First-principles data

AlB4N5 (Imm2) | GFN1-xTB (tight binding) | average volume per atom: 6.9 Å3/atom
Ir2Pt (Immm) | BEEF-vdW | average volume per atom: 15.0 Å3/atom
ordered Mg0.5Cd0.5O (Pmmn) | SCAN | average volume per atom: 11.2 Å3/atom
NaHgSb (P4/nmm) | DFT-PBEsol | average volume per atom: 27.2 Å3/atom
Cd3HgSe4 (R3m) | DFT-PBEsol | average volume per atom: 28.3 Å3/atom
Ni2AgSn (Cmcm) | DFT-PBEsol | average volume per atom: 14.2 Å3/atom
In4BAs3Sb2 (R3m) | DFT-PBEsol | average volume per atom: 27.7 Å3/atom
Ni2CuAl (I4/mmm), under biaxial strain of -0.5% in the (001) plane | PET-OMat-S (machine-learned potential) | average volume per atom: 11.5 Å3/atom
ordered In0.5Ga0.5As (P3m1) | DFT-r2SCAN | average volume per atom: 25.6 Å3/atom
MgZrN2 (R-3m) | PET-MAD-S 1.6 (machine-learned potential) | average volume per atom: 11.5 Å3/atom
Nb3MoRu2 (Cmmm) | HISS | average volume per atom: 15.7 Å3/atom
Rb3TaTe2Po2 (Fmm2) | DFT-r2SCAN | average volume per atom: 45.3 Å3/atom
BP (P-6m2) | PET-OMat-S (machine-learned potential) | average volume per atom: 10.5 Å3/atom; vs lab value: BP (F-43m): volume 11.77 Å³/atom (diffraction)
ScRhNiGa (F-43m) | DFT-HSE06 | average volume per atom: 14.3 Å3/atom
Ba2CaLaSb2 (P-4m2) | DFT-PBEsol | average volume per atom: 36.5 Å3/atom
VPd2Ni2 (C2/m) | DFT-HSE06 | average volume per atom: 12.7 Å3/atom
Fe6ZnGe (P4/mmm), under biaxial strain of -0.8% in the (001) plane | SevenNet-0 (machine-learned potential) | average volume per atom: 12.2 Å3/atom
Ag2HgSiSe3Te (Cm), under biaxial strain of +0.75% in the (001) plane | DFT-PBEsol | average volume per atom: 26.4 Å3/atom
MoPt2Au2 (P-3m1) | OFR2 | average volume per atom: 16.0 Å3/atom
YGe2TaO8 (I-4m2) | vdW-DF-cx | average volume per atom: 12.1 Å3/atom
ordered In0.5Al0.5Te (Cm) | PET-OMat-S (machine-learned potential) | average volume per atom: 33.4 Å3/atom
MgCu2SnSe4 (P-42m) | DFT-PBEsol | average volume per atom: 23.6 Å3/atom
Cd3Zn2Se2Te3 (Imm2), under biaxial strain of +2% in the (010) plane | Stillinger-Weber (force field) | average volume per atom: 29.7 Å3/atom
Cd4Co (I4/m), under biaxial strain of +0.75% in the (001) plane | PET-OMat-S (machine-learned potential) | average volume per atom: 19.7 Å3/atom
ordered Hf1.5Ti0.5Ge (Fmm2) | PET-OMat-S (machine-learned potential) | average volume per atom: 18.8 Å3/atom
Au2InGaSe4 (I-42m) | DFT-HSE06 | average volume per atom: 26.1 Å3/atom
Mg2Cd3SSe4 (R3m), under biaxial strain of -1.5% in the (0001) plane | vdW-DF2 | average volume per atom: 29.0 Å3/atom
Hf2BC (Amm2) | r2SCAN+SOC | average volume per atom: 12.1 Å3/atom
HgSbP (P3m1) | DFT (LDA) | average volume per atom: 22.2 Å3/atom
Ca2MgNP (P4/mmm) | DFT (LDA) | average volume per atom: 17.9 Å3/atom
CdZn2SeTe2 (P3m1) | DFT-PBEsol | average volume per atom: 28.0 Å3/atom
SrH4O2BrCl (Cm) | HSEsol | average volume per atom: 18.8 Å3/atom